compound	symmetry	case	method	remark	result
Tl3PO4	P63, No. 173	-	HSE06	-	computed band-gap energy 3.57 eV
Gd2ZrO5	Cmcm, No. 63	-	PBEsol ΔSCF, scaled to measurement	-	est. first 4f-to-5d transition energy of Ce(III) in absorption 3.27 eV
Y2Sc2Ga2O	I4/mmm, No. 139	-	r2SCAN	-	shear modulus of elasticity 64 GPa; Young's modulus 154 GPa
Zn3(BO3)(PO4)	Pna21, No. 33	-	r2SCAN	-	formation energy -2.11 eV atom⁻¹
BiRuSe	P21/c	-	r²SCAN+rVV10, at 300 K with vibrations	-	mean atomic volume at room temperature (r²SCAN, lattice vibrations included) 21.11 Å³ per atom
Zr3NbC4	C2/m, No. 12	neutral C vacancy	r2SCAN	-	M_tot(with vacancy) − M_tot(pristine) 0.00 Bohr magnetons
MgTaO4	P-1, No. 2	-	HSE06	-	computed band-gap energy 4.80 eV
La3Ni3Sn4	I-43d, No. 220	(110) surface plane	r2SCAN	-	O adsorption energy (r2SCAN) -1.94 eV; C adsorption energy (r2SCAN) 2.38 eV; r2SCAN-calculated ΔΔE_ads(C − O) 4.32 eV
La2Sb	I4/mmm	-	r²SCAN+rVV10	the magnetic order is undecided	net spin moment 0.27 μB/atom
MgIrGe	Pnma	-	r2SCAN	-	bulk modulus B 144 GPa
Zr4Cu3As8	P-4m2, No. 115	-	r2SCAN	-	volume 17.7 Å³ per atom
Th5Al6	Cmmm, No. 65	-	r2SCAN	the magnetic order is undecided	maximum local moment m_max 0.18 Bohr magnetons; μ_0M_s 0.00 T; absolute value of the spin polarization at E_F 0.00 %; FM stabilisation energy against the most favourable competing order -2 meV per magnetic atom
NaLaMgTeO6	P21/m, No. 11	-	HSE06+D3	-	computed direct band gap 5.15 eV; computed SOC-corrected band gap 5.13 eV; crystallographic density D_x 5.82 g/cc; formation energy with respect to competing phases -21 meV/atom
MnPd2Cu5	Pbam	-	r2SCAN	-	computed band-gap energy 0.00 eV
LaZrN2	R-3m, No. 166	-	r2SCAN	-	crystallographic density D_x 7.33 g/cc; formation energy with respect to competing phases -17 meV/atom; cohesion energy 6.56 eV atom⁻¹; N(E_F) 0.27 per eV per atom
CdGeN2	I-42d, No. 122	-	r2SCAN	-	shear modulus of elasticity 74 GPa; Young's modulus 193 GPa
AgPtPS2	Cmc21	-	the study of doping limits (r²SCAN, against HSE06's band edges)	-	n-type dopability limit below the conduction-band minimum (CBM) 0.20 eV; E_pin(p-type) − E_VBM -0.39 eV
MgHg2S3	Imm2	-	PBE0	-	computed band-gap energy 2.13 eV
MoRh2	Cmcm, No. 63	-	r2SCAN	-	crystallographic density D_x 11.77 g/cc; formation energy with respect to competing phases 30 meV/atom; cohesion energy 5.73 eV atom⁻¹; N(E_F) 0.81 per eV per atom
CoIr	P-6m2, No. 187	(0001) surface plane	r2SCAN	on the Co side of (0001), nearest to Co	energy barrier for H2O dissociation from the molecularly adsorbed state (r²SCAN) 0.70 eV; activation barrier E_a for dissociative adsorption of H2O(g) calculated with the r2SCAN functional 0.26 eV; r2SCAN transition-state energy for H2O dissociation 0.261 eV
Cu16AsP15N32	I-4, No. 82	-	r²SCANh	-	formation energy -0.27 eV atom⁻¹
UZr2N3	Pnma	-	r2SCAN	-	volume 12.9 Å³ per atom
Bi2SiO5	Cmc21	-	r2SCAN	-	volume 14.0 Å³ per atom
Lu4Ni2PbGe4	C2/m	(201) surface, no spin	r2SCAN	-	surface formation energy 1.08 J/m2
Ca2MoO4	Pbca, No. 61	(001) surface plane	HSE06, as a correction to r²SCAN	-	electron affinity χ calculated with HSE06 1.08 eV; ionisation energy calculated with HSE06 2.81 eV
Co4Pt	I4/m	-	r²SCAN+rVV10	-	maximum local moment m_max 2.03 Bohr magnetons; μ_0M_s 1.59 T; absolute value of the spin polarization at E_F 73 %; FM stabilisation energy against the most favourable competing order 104 meV per magnetic atom
BaSrTi2O6	P4/mmm, No. 123	-	RPA on RPBE's orbitals, for r²SCAN+rVV10's lowest face	-	surface energy γ (RPA) 1.25 J/m2
NaAg2CuTe2	C2/m, No. 12	-	r2SCAN	-	bulk modulus B 32 GPa
Ag2CuFeO4	C2/m, No. 12	-	r²SCAN+U	-	net spin moment 0.07 μB/atom
CuAu3	I4/mmm	-	r2SCAN	-	crystallographic density D_x 16.82 g/cc; formation energy with respect to competing phases 17 meV/atom; cohesion energy 3.56 eV atom⁻¹; N(E_F) 0.26 per eV per atom
ErCuGe	P63mc	(0001) surface	PBEsol	-	surface formation energy 1.73 J/m2
Sc4TiN5	I4/mmm, No. 139	(110) surface plane	r2SCAN	-	ΔE_ads of undissociated H2 at the r²SCAN level -0.08 eV